r2SCAN run on BaFeRhO₆ (P312) (remark: doubtful) finished: formation energy from the elements = -1.51 eV/atom
HSE06 run on MgBi2O6 (P42/mnm), -1% biaxial strain in the (001) plane finished: calculated band-gap energy = 1.08 eV [measured: MgBi2O6 (P42/mnm): band gap 1.8 eV (approximate, n-type conducting)]
mBEEF run on Am2O2BrCl (P4mm), +3% biaxial strain in the (100) plane finished: maximum site-projected spin moment = 6.160 μ_B
r2SCAN run on Hf₃TiRh₄Ge₄ (Pm) finished: average volume per atom = 16.0 A^3/atom
HSE06+D3(BJ) run on ordered P₂Te₁.₅S₁.₅ (Cm) (remark: doubtful: it includes the strain energy of another functional's geometry) finished: formation energy from the elements = 0.07 eV/atom
AM05 run on Al2TeS (P4/mmm) finished: DOS within ~0.2 eV of EF = 0.346 states/eV per atom, Fermi-surface average of vF = 8.563 10⁵ m/s
SevenNet-0 (machine-learned potential) run on NbRh₂Cu₃Al₂ (P3m1) finished: polycrystalline shear modulus in the Voigt-Reuss-Hill approximation = 25.10 GPa, Young's modulus (Voigt–Reuss–Hill average) = 71.83 GPa, C11 = 210.0 GPa, C12 = 169.0 GPa, C13 = 133.4 GPa, C33 = 274.4 GPa
CHGNet 0.3.0 (machine-learned potential) run on CoCu₅Pd₃ (Imm2), P = 20 GPa finished: average volume per atom = 11.8 A^3/atom
r2SCAN run on BaSbO₃ (C2/m), uniaxial strain ∥ [001]: +2.25%, transverse dimensions constant finished: strain energy Es = 4.902 meV atom⁻¹, σ (uniaxial, tension positive) = 4.870 GPa
PBEsol run on BaSb3 (P21/c) finished: formation energy from the elements = -0.47 eV/atom
PBEsol run on Cr5Ir (P4/mmm), -2% biaxial strain in the (100) plane finished: calculated band-gap energy = 0.00 eV
r2SCAN run on ordered Mg₀.₂₅Cd₀.₇₅ (Pmmn), cell parameters taken from MgAg₃ finished: average nearest-neighbor distance ⟨dNN⟩ = 2.886 angstrom, average distance from the Cd site to its 12 nearest neighbors = 2.910 angstrom
PBEsol run on Ga₆AlAs₆Sb (R3m), (112̄0) plane strained biaxially by +1.5% finished: strain energy Es = 4.128 meV atom⁻¹, average in-plane stress (tensile positive) = 1.991 GPa
PBEsol run on Fe₇Ni (Pmmm), (100) plane strained biaxially by -2% finished: unit-cell edge length a = 2.884 angstrom, unit cell dimension b = 3.874 angstrom, cell length c = 7.762 angstrom, crystal density = 8.608 g/cc, average nearest-neighbor distance ⟨dNN⟩ = 2.408 angstrom, shortest Ni–neighbor distance in the first coordination shell = 2.415 angstrom
BEEF-vdW run on Li₂HgSiS₃Se (Cm) finished: average volume per atom = 22.0 A^3/atom
LDA run on ZrTi₆C₂N₅ (Cm), under uniaxial strain of -2% in the [010] direction finished: DOS within ~0.4 eV of EF = 0.337 states/eV per atom
PBEsol+D3 run on ordered In₀.₇₅Ga₀.₂₅As (Amm2), (001) plane strained biaxially by +4.5% finished: calculated band-gap energy = 0.00 eV [measured: unstrained In0.75Ga0.25As (alloy, F-43m): band gap 0.57 eV (13 K, photoluminescence)]
SevenNet-0 (machine-learned potential) run on MgSnF₆ (magnesium hexafluorostannate) (R3̄) finished: average volume per atom = 14.7 A^3/atom
PET-OMat-S+D3(BJ) (machine-learned potential) run on orthorhombic mercuric oxide, (010) plane strained biaxially by -1.6% finished: average volume per atom = 16.6 A^3/atom [measured: unstrained HgO (Pnma): volume 16.07 Å³/atom (diffraction)]
PBEsol run on TaRh₂Al (P4/mmm) finished: average volume per atom = 14.2 A^3/atom
PBEsol run on Ca₂IrBiO₆ (R3̄) finished: elastic-constant Debye temperature TD = 368.7 K
HSE06 run on RbNdS₂ (R3̄m), +1.5% shear, axes [0001] and [112̄0] finished: net magnetic moment μ = 0.75 μB per atom
EAM (force field) run on Fe₂Pt₇ (P6̄2m) finished: incompressibility = 221 GPa
MACE-MPA-0 (machine-learned potential) run on InLiO₂ (P6₃/mmc) finished: formation energy from the elements = -1.75 eV/atom